Crystal	Space group	Case	Functional	Remark	Theoretical band gap [eV]	measured
Al4AsPSb2	Pm	at 1.5 GPa	PBE+D3(BJ)	-	0.65	-
ScAl3O6	P-3m1	-1% biaxial strain in the (0001) plane	hybrid DFT (HSE06)	-	6.03	-
cubic SrSnO3	Pm-3m	-	DFT (PBEsol)	-	1.43	SrSnO3 (Pnma): optical gap 3.88 eV (298 K, direct allowed transition, undoped, UV-visible absorption)
GaBP2	R3m	-1% uniaxial deformation along [0001]	HSE06@PBE	-	1.16	-
B3N2Sb	C2/m	-	DFT-LDA	-	0.00	-
ScInSe3	Cm	-	DFT (PBEsol)	-	0.51	-
CoSb3	Im-3	-	hybrid DFT (HSE06)	-	0.75	band gap 0.23 eV (skutterudite)
GaAl2BP4	P3m1	-	DFT (r2SCAN)	-	1.03	-
AlBNSb	P-6m2	-	hybrid DFT (HSE06)	doubtful: the step to a band edge, which was taken from another method's bands, may not hold here	0.30	-
γ-TiCu	P4/nmm	-3% uniaxial strain along [001]	DFT (PBEsol)	-	0.00	-
Mg2Zn3O5	Imm2	ε_biax = +3% in the (010) plane	HSE06@PBE	-	3.11	Zn0.6Mg0.4O (alloy, wurtzite, P63mc): optical gap 4.35 eV (film, 298 K, direct-gap plot, excitonic edge, barrier layer, optical transmittance)
MgGeO3	Cm	-	DFT (PBE)	doubtful: the gap is so narrow that the bands may be crossed or inverted	0.11	MgGeO3 (Pbca): optical gap 5.68 eV (polycrystal, 295 K, diffuse reflectance)
Mg2Cd4S3Se3	P3m1	-	DFT (r2SCAN)	-	1.51	-
Ta3VO10	P4mm	on the lattice of Ta3NbO10	DFT (PBEsol)	doubtful: the gap is so narrow that the bands may be crossed or inverted	0.13	-
Cs2PNO6	Pm	-	WC	-	2.98	-
NaLiHg	P-6m2	constrained to the NaAuHg lattice	RPBE	-	0.00	-
Mg2BiTe2	P63/mmc	-	PBE+D3(BJ)	-	0.00	-
BaCdMgTeO6	F-43m	-	GW (G0W0 from PBEsol)	-	1.25	-
MgCdZnO3	P3m1	ε_biax = +1% in the (11-20) plane	HSE06@PBE	-	2.61	-
cubic antiperovskite Ca3SbN	-	-	revPBE	-	0.41	-
AgCuIn2Se2S2	P-4	-1.6% biaxial strain in the (100) plane	DFT (PBE)	-	0.00	-
Cd2ZnSSe2	I-4m2	-	DFT (r2SCAN)	-	1.32	-
ScMn2Sb2	P-3m1	-1.2% biaxial strain in the (0001) plane	PW91	-	0.00	-
RuSe2	P63/mmc	-	HSEsol	-	0.00	RuSe2 (Pa-3): band gap 0.9 eV
SnGeO4	Cmmm	ε_biax = +3% in the (001) plane	HSE03	-	2.31	-
K2NiF4-type Sr2TiO4	-	-	vdW-DF-cx	-	1.99	band gap 3.46 eV (K2MgF4-type layered perovskite, powder, diffuse reflectance spectroscopy)
SnReS2Se2	-	2D sheet	DFT (PBE)	-	0.00	-
BaSrF4	P4/mmm	-	DFT (PBEsol)	-	6.30	-
wurtzite MgTe	P63mc	ε_biax = -1.2% in the (0001) plane	DFT (PBE)	-	2.40	unstrained MgTe (β, wurtzite, P63mc): band gap 3.49 eV (direct)
CsTlCl2	P-3m1	constrained to the CsTlBr2 lattice	GW (G0W0 from PBE)	-	5.74	-
TiIr3Si3Ge	Pm	-	TPSS	-	0.00	-
zinc-blende MgSe	F-43m	-	HSE06+D3(BJ)	-	3.65	band gap 4.05 eV (zinc blende, 300 K)